DFT results

| formula | space group | case | measured | theory | result |
|---|---|---|---|---|---|
| trigonal N3Nb2Ti | P-3m1 | - | - | PBE+D2 | D(E) averaged from about 0.4 eV below to about 0.4 eV above E_F 0.464 states/eV per atom |
| rhombohedral InSb | R-3m | in the AlSb lattice | unstrained InSb (sphalerite, F-43m): band gap 0.17 eV (300 K, direct) | PBEsol | theoretical electronic band gap 0.00 eV |
| HfS3 | P21/m | -2% uniaxial strain along [001] | - | PBE+D3(BJ) | longest Hf bond length in the first coordination shell 2.678 Å; average transverse strain 0.275 % |
| trigonal GeSi | P3m1 | ε_biax = +1% in the (0001) plane | - | PBEsol | wavenumber of the lowest-lying optical phonon at the Brillouin zone centre (negative if imaginary) 55.71 cm^-1 |
| ScB2AlN4 | P-42m | - | - | GW (G0W0@PBE) | theoretical minimum direct energy gap 3.801 eV |
| monoclinic AlGaNP | Pm | - | - | MACE-MPA-0 (machine-learned potential) | volume per atom 15.3 Å3/atom |
| Sc2TaNbO8 | P2 | +2.4% uniaxial strain along [100], other dimensions held | - | LDA | total energy per atom referenced to zero strain 5.951 meV atom⁻¹; stress along the uniaxial loading direction (positive for tension) 6.988 GPa |
| wurtzite InP | - | -3% biaxial strain parallel to (11-20), zero out-of-plane strain | InP (P63mc): band gap 1.42 eV (nanostructure, 300 K, photoluminescence) | mBJ | theoretical minimum direct energy gap 1.943 eV |